Within r2SCAN, Ag₃Ba₂Se₂P₂ (#139) is found to have a ρ_calc of 5.854 g/cm³, a mean nearest-neighbour distance of 2.768 Å, a unit-cell edge length a of 4.677 Å, a lattice constant c of 21.22 Å and an avg. NN distance at the P site (2 neighbors) of 2.339 Å.
Within r2SCAN, Ga₂BaTe₄ (#66) is found to have a ρ_calc of 5.180 g/cm³, a mean nearest-neighbour distance of 2.774 Å, a unit-cell edge length a of 6.791 Å, a b of 12.16 Å, a lattice constant c of 12.22 Å and an avg. NN distance at the Ba site (8 neighbors) of 3.620 Å.
HfNb₂Pb₃O₉ (#164) was studied in r2SCAN, where its ρ_calc equals 9.184 g/cm³, its mean nearest-neighbour distance equals 2.188 Å, its unit-cell edge length a equals 5.785 Å, its lattice constant c equals 7.048 Å and its avg. NN distance at the Hf site (6 neighbors) equals 2.078 Å.
Li₂AgAsTe₄ (#121) was studied in r2SCAN, where its ρ_calc equals 4.839 g/cm³, its mean nearest-neighbour distance equals 2.652 Å, its unit-cell edge length a equals 6.330 Å, its lattice constant c equals 12.11 Å and its avg. NN distance at the Li site (4 neighbors) equals 2.695 Å.
Bi₂AcLi₂K (#164) was studied in r2SCAN, where its ρ_calc equals 6.044 g/cm³, its mean nearest-neighbour distance equals 3.085 Å, its unit-cell edge length a equals 4.907 Å, its lattice constant c equals 9.195 Å and its avg. NN distance at the K site (12 neighbors) equals 3.709 Å.
In the lab, ZrBa2O4 (I4/mmm) shows a = 4.205, c = 13.587 Å (diffraction). Within r2SCAN, K2NiF4-type ZrBa₂O₄ is found to have a ρ_calc of 6.018 g/cm³, a mean nearest-neighbour distance of 2.257 Å, a unit-cell edge length a of 4.196 Å, a lattice constant c of 13.47 Å and an avg. NN distance at the Zr site (6 neighbors) of 2.105 Å.
Within PBEsol, Co₆RhAg₃ (#156) is found to have a ρ_calc of 10.15 g/cm³, a mean nearest-neighbour distance of 2.503 Å, a unit-cell edge length a of 2.628 Å, a lattice constant c of 21.36 Å and an avg. NN distance at the Ag site (12 neighbors) of 2.688 Å.
ScBaSiF (#129) was studied in r2SCAN, where its ρ_calc equals 3.785 g/cm³, its mean nearest-neighbour distance equals 2.697 Å, its unit-cell edge length a equals 4.648 Å, its lattice constant c equals 9.317 Å and its avg. NN distance at the Sc site (4 neighbors) equals 2.711 Å.
Within r2SCAN, TiCaBr₅ (#15) is found to have a ρ_calc of 3.670 g/cm³, a mean nearest-neighbour distance of 2.611 Å, a unit-cell edge length a of 11.65 Å, a b of 8.322 Å, a lattice constant c of 9.954 Å and a conventional unit cell angle β of 113.9 degrees.
Al₃RhNi₂ (#156) was studied in r2SCAN, where its ρ_calc equals 6.377 g/cm³, its mean nearest-neighbour distance equals 2.459 Å, its unit-cell edge length a equals 2.740 Å, its lattice constant c equals 12.06 Å and its avg. NN distance at the Rh site (12 neighbors) equals 2.664 Å.
Measurements on CaH2 (Pnma) find a density of 1.902 g/cm³ (298 K). Within r2SCAN, CaH₂ (#136) is found to have a ρ_calc of 1.482 g/cm³, a mean nearest-neighbour distance of 2.241 Å, a unit-cell edge length a of 5.081 Å, a lattice constant c of 3.654 Å and an avg. NN distance at the Ca site (6 neighbors) of 2.262 Å.
AgMgRbTe₂ (#67) was studied in r2SCAN, where its ρ_calc equals 4.499 g/cm³, its mean nearest-neighbour distance equals 2.920 Å, its unit-cell edge length a equals 6.631 Å, its b equals 15.47 Å, its lattice constant c equals 6.806 Å and its avg. NN distance at the Ag site (2 neighbors) equals 2.635 Å.
La₂S₂Te (#139) was studied in r2SCAN, where its ρ_calc equals 5.090 g/cm³, its mean nearest-neighbour distance equals 2.995 Å, its unit-cell edge length a equals 4.619 Å, its lattice constant c equals 14.36 Å and its avg. NN distance at the La site (4 neighbors) equals 2.782 Å.
PdHf₃O (#63) was studied in r2SCAN, where its ρ_calc equals 13.32 g/cm³, its mean nearest-neighbour distance equals 2.363 Å, its unit-cell edge length a equals 3.333 Å, its b equals 11.06 Å, its lattice constant c equals 8.901 Å and its avg. NN distance at the Pd site (6 neighbors) equals 2.745 Å.
Within r2SCAN, TaCoNiPt (F-43m) is found to have a ρ_calc of 15.56 g/cm³, a mean nearest-neighbour distance of 2.577 Å, a unit-cell edge length a of 5.951 Å and an avg. NN distance at the Pt site (8 neighbors) of 2.577 Å.
InHf₃O (#63) was studied in r2SCAN, where its ρ_calc equals 12.57 g/cm³, its mean nearest-neighbour distance equals 2.385 Å, its unit-cell edge length a equals 3.263 Å, its b equals 11.49 Å, its lattice constant c equals 9.386 Å and its avg. NN distance at the Hf site (2 neighbors) equals 2.260 Å.
Pt2ZnSi2 (C2/m) was studied in r2SCAN, where its ρ_calc equals 10.59 g/cm³, its mean nearest-neighbour distance equals 2.459 Å, its unit-cell edge length a equals 5.484 Å, its b equals 6.835 Å, its lattice constant c equals 4.508 Å and its conventional unit cell angle β equals 108.2 degrees.
Within r2SCAN, Zr₆TiSc (#187) is found to have a ρ_calc of 5.845 g/cm³, a mean nearest-neighbour distance of 3.129 Å, a unit-cell edge length a of 6.436 Å, a lattice constant c of 5.069 Å and an avg. NN distance at the Ti site (12 neighbors) of 3.167 Å.
Within r2SCAN, Ir₂Ti₂Lu (#139) is found to have a ρ_calc of 11.54 g/cm³, a mean nearest-neighbour distance of 2.668 Å, a unit-cell edge length a of 4.196 Å, a lattice constant c of 10.70 Å and an avg. NN distance at the Lu site (16 neighbors) of 3.313 Å.
Within PBEsol, Sn₃Si₂C₃ (#42) is found to have a ρ_calc of 5.551 g/cm³, a mean nearest-neighbour distance of 2.053 Å, a b of 7.427 Å and an avg. NN distance at the Sn site (4 neighbors) of 2.536 Å.
When Bi2Pt (pyrite, Pa-3) is measured, the density is 13.526 g/cm³ (298 K). Bi₂Pt (#12) was studied in PBEsol, where its ρ_calc equals 13.49 g/cm³, its mean nearest-neighbour distance equals 2.826 Å, its unit-cell edge length a equals 12.81 Å, its b equals 4.198 Å, its lattice constant c equals 5.746 Å and its conventional unit cell angle β equals 102.3 degrees.
W₄Ti₅ (#164) was studied in PBEsol, where its ρ_calc equals 11.41 g/cm³, its mean nearest-neighbour distance equals 2.603 Å, its unit-cell edge length a equals 4.506 Å, its lattice constant c equals 8.070 Å and its avg. NN distance at the Ti site (8 neighbors) equals 2.759 Å.
Within r2SCAN, GaCu₂BSe₄ (#40) is found to have a ρ_calc of 5.596 g/cm³, a mean nearest-neighbour distance of 2.196 Å, a unit-cell edge length a of 7.683 Å, a b of 7.704 Å, a lattice constant c of 10.50 Å and an avg. NN distance at the Ga site (4 neighbors) of 2.444 Å.
Within r2SCAN, Mo₂VSi₂C₅ (#156) is found to have a ρ_calc of 5.175 g/cm³, a mean nearest-neighbour distance of 1.924 Å, a unit-cell edge length a of 3.117 Å, a lattice constant c of 13.69 Å and an avg. NN distance at the V site (4 neighbors) of 1.940 Å.
Within r2SCAN+rVV10, ordered TiS₀.₄Se₁.₆ (#12) is found to have a ρ_calc of 4.786 g/cm³, a mean nearest-neighbour distance of 2.497 Å, a unit-cell edge length a of 13.60 Å, a b of 3.514 Å, a lattice constant c of 13.58 Å and a conventional unit cell angle β of 90.50 degrees.
Within r2SCAN, Al₂MoSbO₈ (#65) (remark: not the ground state) is found to have a ρ_calc of 5.468 g/cm³, a mean nearest-neighbour distance of 1.907 Å, a unit-cell edge length a of 6.287 Å, a b of 6.378 Å, a lattice constant c of 6.054 Å and an avg. NN distance at the Al site (6 neighbors) of 1.924 Å.
Ce2CuO4 (I4/mmm) was studied in PBEsol, where its ρ_calc equals 7.495 g/cm³, its mean nearest-neighbour distance equals 2.170 Å, its unit-cell edge length a equals 3.921 Å, its lattice constant c equals 11.75 Å and its avg. NN distance at the Ce site (8 neighbors) equals 2.456 Å.
ordered ZnSe₀.₁₂₅Te₀.₈₇₅ (#42) was studied in r2SCAN, where its ρ_calc equals 5.589 g/cm³, its mean nearest-neighbour distance equals 2.588 Å, its unit-cell edge length a equals 8.567 Å, its b equals 17.13 Å, its lattice constant c equals 12.11 Å and its avg. NN distance at the Zn site (4 neighbors) equals 2.623 Å.
ZrNb3MoN5 (Imm2) was studied in PBEsol, where its ρ_calc equals 8.346 g/cm³, its mean nearest-neighbour distance equals 2.159 Å, its unit-cell edge length a equals 3.088 Å, its b equals 4.345 Å, its lattice constant c equals 15.89 Å and its avg. NN distance at the Mo site (6 neighbors) equals 2.192 Å.
NbPt (P4/nmm) was studied in r2SCAN, where its ρ_calc equals 14.21 g/cm³, its mean nearest-neighbour distance equals 2.699 Å, its unit-cell edge length a equals 3.363 Å, its lattice constant c equals 5.951 Å and its avg. NN distance at the Pt site (14 neighbors) equals 2.980 Å.
Ta2Sb2SO (P-1) was studied in PBEsol, where its ρ_calc equals 9.175 g/cm³, its mean nearest-neighbour distance equals 2.360 Å, its unit-cell edge length a equals 6.055 Å, its b equals 6.288 Å, its lattice constant c equals 6.453 Å and its avg. NN distance at the Sb site (4 neighbors) equals 2.967 Å.
ReHf₂S₃Se₃ (#8) was studied in r2SCAN+D3(BJ), where its ρ_calc equals 7.435 g/cm³, its mean nearest-neighbour distance equals 2.514 Å, its unit-cell edge length a equals 12.87 Å, its b equals 3.423 Å, its lattice constant c equals 10.22 Å and its conventional unit cell angle β equals 119.7 degrees.